DFT results

Within OFR2, B1 MgS (remark: without LO-TO splitting) is found to have a highest zone-center phonon frequency of 249 cm⁻¹. In experiments on MgS (Fm-3m), the highest zone-centre phonon is 240 cm⁻¹ (infrared spectroscopy). 2H-Se₂W [#194] was studied in MS2 (remark: without LO-TO splitting), where its highest zone-center phonon frequency equals 314 cm⁻¹. In the lab, it shows a highest zone-centre phonon of 310 cm⁻¹ (resonant Raman scattering). Within r2SCAN+D4, zincblende HgSe [#216] (remark: without LO-TO splitting) is found to have a highest zone-center phonon frequency of 119 cm⁻¹. In experiments on it, the highest zone-centre phonon is 132 cm⁻¹ (far-infrared reflectivity). GdFeO3-type O₃TiY was studied in PBE+D3 (remark: without LO-TO splitting), where its highest zone-center phonon frequency equals 532 cm⁻¹. In the lab, it shows a highest zone-centre phonon of 650 cm⁻¹ (single crystal, 80 K, polarized Raman scattering). Within rVV10, cubic F₂Pb (remark: without LO-TO splitting) is found to have a highest zone-center phonon frequency of 249 cm⁻¹. In experiments on it, the highest zone-centre phonon is 257 cm⁻¹ (300 K, Raman scattering). Al2W3O12 [Pbcn] was studied in PET-OMat, harmonic, on a structure that the potential relaxed and DFT didn't (remark: without LO-TO splitting), where its highest zone-center phonon frequency equals 998 cm⁻¹. NdVO₄ (neodymium vanadium oxide) [#141] was studied in vdW-DF-cx (remark: without LO-TO splitting), where its highest zone-center phonon frequency equals 881 cm⁻¹. When NdVO4 (I41/amd) is measured, the highest zone-centre phonon is 871.1 cm⁻¹ (Raman). α-F₂HK [#140] was studied in PBE0 (remark: without LO-TO splitting), where its highest zone-center phonon frequency equals 1368 cm⁻¹. Experimentally, F2HK (I4/mcm) has a highest zone-centre phonon of 1450 cm⁻¹ (infrared absorption between 90 and 293 K). NaCl-type SnTe was studied in optB86b-vdW (remark: too near zero to be told from an imaginary frequency; without LO-TO splitting), where its highest zone-center phonon frequency equals 11 cm⁻¹. Experiment gives SnTe (Fm-3m) a zone-centre TO phonon of 3.2 meV (rock salt, 4 K). CGeV₂ MAX phase was studied in OFR2 (remark: without LO-TO splitting), where its highest zone-center phonon frequency equals 666 cm⁻¹. Within r2SCAN meta-GGA, MgAl2O4 spinel [Fd-3m] (remark: without LO-TO splitting) is found to have a highest zone-center phonon frequency of 769 cm⁻¹. Experimentally, it has a highest zone-centre phonon of 768 cm⁻¹ (cubic spinel, single crystal, confocal Raman). YbPO4 [I41/amd] was studied in RPBE (remark: without LO-TO splitting), where its highest zone-center phonon frequency equals 979 cm⁻¹. In the lab, YbPO4 (I41/amd) shows a highest zone-centre phonon of 1065 cm⁻¹ (295 K, micro-Raman).